Comparing methods with experiment: volume

Rb2CdSiO4 (C2221)
- calculated, DFT (r2SCAN): 16.41 Å³/atom
- lab: 16.46 Å³/atom (diffraction)

NaCl-type PrN
- calculated, r²SCAN+rVV10: 17.58 Å³/atom
- calculated, DFT (r2SCAN): 17.73 Å³/atom
- calculated, DFT-PBE: 17.84 Å³/atom
- lab: 16.73 Å³/atom (diffraction)

MnP-type FeAs
- calculated, DFT-PBEsol: 12.91 Å³/atom
- calculated, DFT (LDA): 12.64 Å³/atom
- calculated, DFT (r2SCAN): 14.01 Å³/atom
- calculated, DFT-PBE: 13.53 Å³/atom
- calculated, rev-vdW-DF2: 13.32 Å³/atom
- lab: 13.82 Å³/atom (diffraction)

MgCl2·2H2O (C2/m)
- calculated, DFT (r2SCAN): 12.6 Å³/atom
- calculated, DFT-PBE: 13.56 Å³/atom
- calculated, rSCAN: 12.51 Å³/atom
- calculated, r²SCAN+rVV10: 12.15 Å³/atom
- calculated, DFT-PBEsol: 12.39 Å³/atom
- lab: 12.65 Å³/atom (298 K, diffraction)